Simulation summary

Within PBEsol, ordered BeSn₀.₅Si₀.₅As₂ (space group I4̄, #82) (biaxial ε∥ = -0.8%, (110) plane) is found to have a theoretical minimum direct band gap of 0.877 eV.

When unstrained GaInO4Zn (R-3m) is measured, the band gap is 3.27 eV (powder, optical gap). Within HSE06, GaInO₄Zn (space group R3m, #160) (under uniaxial strain of -1.5% in the [112̄0] direction) is found to have a theoretical minimum direct band gap of 3.009 eV, a strain energy Es of 1.463 meV atom⁻¹ and an axial stress under uniaxial loading (tensile positive) of -2.727 GPa.

Within HSE06, Mg4HgSeTe4 (space group I-4) is found to have a theoretical minimum direct band gap of 2.487 eV.

CdCl₄Cu₂ (space group P4̄2m, #111) was studied in PBEsol0, where its theoretical minimum direct band gap equals 3.102 eV.